LaY3O6 (Cm) by HISS → average volume per atom 14.1 Å³/atom
Ra2MgCaSe4 (P2/m) by PET-MAD-S 1.6+D3(BJ) (machine-learned potential) → average volume per atom 30.5 Å³/atom
Pd5Ga (P-62m) by PET-MAD-S 1.6 (machine-learned potential) → average volume per atom 14.8 Å³/atom
CdZn3SeTe3 (Amm2) by PBEsol → average volume per atom 28.0 Å³/atom
Pb2BO3Br (P321) by PBEsol → average volume per atom 20.3 Å³/atom
PbGe (P63mc) by TM (remark: doubtful: the cell isn't fully relaxed) → average volume per atom 31.3 Å³/atom
In6P3NSb2 (P3m1) by HISS → average volume per atom 26.2 Å³/atom
AuAl (P2_13) by HSE12s+SOC → average volume per atom 16.4 Å³/atom
Pb3CdSSe3 (R3m) by PBEsol → average volume per atom 26.1 Å³/atom
KAuS (Cmcm) by PBEsol+D3(BJ) → average volume per atom 24.3 Å³/atom [measured: volume = 26.89 Å³/atom (diffraction)]
BaAgSn (P6_3/mmc) by PBEsol → average volume per atom 31.3 Å³/atom
Hf3TaCN3 (Pmm2) by optB88-vdW → average volume per atom 11.6 Å³/atom